DFT results

We ran RPBE+D3 on diarsenic trisulfide (#12) and found that its volume per atom is 22 Å³/atom. In the lab, As2S3 (P21/c) shows a volume of 23.14 Å³/atom (diffraction).
We ran AM05 on hcp Al (P63/mmc) and found that its volume per atom is 16 Å³/atom. Experiment gives Al (Fm-3m) a volume of 16.60 Å³/atom (diffraction).
When Sb (P63/mmc) is calculated with DFT (PBE), the volume per atom is 30 Å³/atom. When Sb (R-3m) is measured, the volume is 29.96 Å³/atom (4 K, diffraction).
When SiGe (#225) is calculated with DFT (PBE), the volume per atom is 18 Å³/atom.
We ran DFT (r2SCAN) on Y3AlN4 (R-3m) and found that its volume per atom is 13 Å³/atom.
When Pd$_{4}$InBi (#187) (under an applied pressure of 8 GPa) is calculated with PET-OMat-S (machine-learned potential), the volume per atom is 17 Å³/atom.
We ran DFT (PBE) on Pb$_{3}$ZnTe$_{4}$ (#166) and found that its volume per atom is 32 Å³/atom.
We ran PET-OMat-S+D3(BJ) (machine-learned potential) on Ba3SrNb2O9 (P63/mmc) (-2.25% biaxial strain in the (0001) plane) and found that its volume per atom is 16 Å³/atom. Measurements on unstrained Ba3SrNb2O9 (P63/mmc) find a volume of 16.33 Å³/atom (diffraction).
When NiHgO$_{4}$ (#38) is calculated with rev-vdW-DF2, the volume per atom is 11 Å³/atom.
We ran DFT (PBEsol) on gray As (R-3m) and found that its volume per atom is 21 Å³/atom. In the lab, it shows a volume of 21.33 Å³/atom (78 K, diffraction).
We ran rigid-ion Morse (force field) on CaSrSn$_{2}$O$_{6}$ (#123) (under an applied pressure of 3 GPa) and found that its volume per atom is 13 Å³/atom.
When thallium tantalum selenide (#217) is calculated with PET-MAD-S 1.6 (machine-learned potential), the volume per atom is 32 Å³/atom.
We ran PET-OMat-S (machine-learned potential) on WMoN$_{2}$ (#164) ((0001)-plane biaxial strain: +2%) and found that its volume per atom is 10 Å³/atom.
We ran rev-vdW-DF2 on LaNiGa$_{2}$ (#65) (under an applied pressure of 9 GPa) and found that its volume per atom is 18 Å³/atom.
We ran PBE+D2 on zirconium monosilicide (#194) and found that its volume per atom is 24 Å³/atom. Experimentally, ZrSi (Cmcm) has a volume of 17.49 Å³/atom (diffraction).
We ran GFN1-xTB (tight binding) on CoNi$_{4}$Si$_{10}$ (#166) (under an applied pressure of 6 GPa) and found that its volume per atom is 14 Å³/atom.
When Ga$_{4}$Te$_{3}$Se (#156) (+3% axial strain in the [0001] direction) is calculated with r2SCAN+D3(BJ), the volume per atom is 30 Å³/atom.
When NbNiAl$_{2}$ (#119) is calculated with DFT (PBE), the volume per atom is 15 Å³/atom.
We ran vdW-DF-cx on CaAu$_{2}$Si$_{2}$ (#139) and found that its volume per atom is 19 Å³/atom. Experimentally, it has a volume of 18.70 Å³/atom (diffraction).
When Al$_{3}$B$_{5}$N$_{8}$ (#25) (under an applied pressure of 2 GPa) is calculated with rev-vdW-DF2, the volume per atom is 10 Å³/atom.
When AgSbO$_{2}$ (#12) is calculated with AM05, the volume per atom is 17 Å³/atom.
When TiIn$_{3}$O$_{6}$ (#146) is calculated with MACE-MPA-0 (machine-learned potential), the volume per atom is 13 Å³/atom.
We ran PET-OMAD-S (machine-learned potential) on half-Heusler YNiBi (#216) and found that its volume per atom is 22 Å³/atom.
When WMo2Si6 (C222) (-2% uniaxial strain along [100]) is calculated with PET-MAD-S 1.6 (machine-learned potential), the volume per atom is 13 Å³/atom.
We ran PET-OMAD-S (machine-learned potential) on B5AsSb4 (R3m) and found that its volume per atom is 17 Å³/atom.
When titanium mononitride is calculated with r2SCAN+SOC, the volume per atom is 9 Å³/atom. Experimentally, it has a volume of 9.51 Å³/atom (diffraction).
When Li$_{6}$S$_{2}$HBr (#5) is calculated with PET-OMat-S+D3(BJ) (machine-learned potential), the volume per atom is 16 Å³/atom.
We ran DFT (r2SCAN) on Ta$_{3}$Nb$_{3}$Si$_{4}$ (#38) and found that its volume per atom is 16 Å³/atom.
We ran GFN1-xTB (tight binding) on SnSiGe2 (P-4m2) and found that its volume per atom is 25 Å³/atom.
When Ge$_{3}$SiO$_{8}$ (#148) (-0.8% axial strain in the [1$\bar{1}$00] direction) is calculated with DFT (PBEsol), the volume per atom is 8 Å³/atom.
When W3MoSe6Te2 (Pmm2) is calculated with PBE+D3(BJ), the volume per atom is 21 Å³/atom.
When InBNP (#160) is calculated with PBE+D3(BJ), the volume per atom is 14 Å³/atom.